Computed values

Compound & Symmetry & Case & Functional & Result & measured \\
\hline
AgAlTe$_2$ & No. 122 & - & GGA-PBE & theoretical direct gap E$_g$,dir 1.178 eV & band gap 2.2 eV (chalcopyrite) \\
Mn2GeMoO7 & Cm & -3% biaxial strain in the (001) plane & GGA-PBEsol & largest on-site spin moment 4.271 Bohr magnetons; energy difference ΔE with respect to the unstrained lattice 12.74 meV/atom; average of the two in-plane principal stresses (tension taken as positive) -5.037 GPa & - \\
InS & - & sheet, on the lattice of InSe & PBE+D3(BJ) & electron affinity (EA) 5.17 eV & - \\
Ta$_5$N$_6$ & No. 193 & (10-10) in-plane biaxial strain of +4.5% & GGA-PBEsol & average volume per atom 11.6 Å³/atom & unstrained Ta5N6 (P63/mcm): volume 10.92 Å³/atom (diffraction) \\